First-principles data

rock-salt SnSe (space group Fm-3m, #225), under biaxial strain of +2.25% in the (111) plane | DFT (r2SCAN) | mean atomic volume: 27.7 Å³/atom [observed: unstrained SnSe (Fm-3m): volume 27.27 Å³/atom (diffraction)]
Hf3PbO (space group Cmcm, #63) | OFR2 | mean atomic volume: 17.8 Å³/atom
MgTiAg4 (space group Cmmm, #65), +0.75% uniaxial strain parallel to [100] | SCAN+rVV10 | density of electronic states g(E) within roughly 0.2 eV on either side of the Fermi level: 0.428 states/eV per atom
B4NP2As (space group P3m1), at 7.5 GPa | DFT (PBEsol) | mean atomic volume: 10.3 Å³/atom